formula & space group & system & functional & remark & result & measured \\
\hline
nickel(III) fluoride & R$\bar{3}$c & on the lattice of PdF3 & MACE-MPA-0 (machine-learned potential) & - & lowest q = 0 optical phonon frequency ν$_{opt}$ (minus sign if imaginary) 64.60 1/cm & - \\
Cu$_{4}$S$_{3}$O & I$\bar{4}$2m & - & HSE06 & without LO-TO splitting & highest optical phonon frequency at Γ 397 1/cm & - \\
cubic double perovskite Ba$_{2}$ScTaO$_{6}$ & - & - & r2SCAN+D3(BJ)-ATM & - & enthalpy of formation -3.5 eV atom⁻¹ & - \\
NbCu$_{3}$ & P4/nmm & - & PBEsol & - & bulk elastic modulus 169 GPa & - \\
CuO & P42/mmc & +1.2% uniaxial strain along [001] & PBEsol & - & (ρλ)_ab 15.84 10⁻¹⁶ Ω m²; product of resistivity and electron mean free path along the c direction 7.885 10⁻¹⁶ Ω m²; strain energy per atom 1.119 meV/atom; stress along the uniaxial loading direction (positive for tension) 2.808 GPa & - \\
BaSrCa$_{4}$La$_{2}$Ni$_{2}$ & I4/mmm & - & CHGNet 0.3.0 (machine-learned potential) & - & cell volume per atom 37 A^3/atom & - \\
cesium dititanate & C2/m & - & PBEsol & without LO-TO splitting & highest optical phonon frequency at Γ 874 1/cm & - \\
rock-salt aluminium nitride & - & -1.5% biaxial strain in the (111) plane, other dimensions held & r2SCANh & - & calculated minimum direct band gap 7.769 eV & AlN (F-43m): smallest direct gap 5.93 eV (film, spectroscopic ellipsometry) \\